First-principles data

crystal & space group & system & method & remark & result & experiment \\
\hline
Mg2Si & Fm-3m & neutral Si-on-Mg antisite, 24-atom cell & PBEsol & doubtful & net μ_spin per cell 0.000 μ_B & - \\
SnS2 & Fd-3m & - & PET-OMat-S+D3(BJ) (machine-learned potential) & - & volume per atom 23 Å3/atom & - \\
fluorite-type CoSi2(110) surface & - & 3.8 Å thick film & PBE & - & workfunction 4.8 eV & CoSi2 (Fm-3m): work function = 4.77 eV (photoemission in ultrahigh vacuum) \\
NiAl2 & P-3m1, No. 164 & cadmium substituting for aluminum (CdAl), 25% Cd doping & r2SCAN & - & length of lattice vector a 2.818 Å; lattice parameter c 6.287 Å; mean dopant–neighbour distance over the 3 closest atoms 2.742 Å; volume change per atom 7.480 % & - \\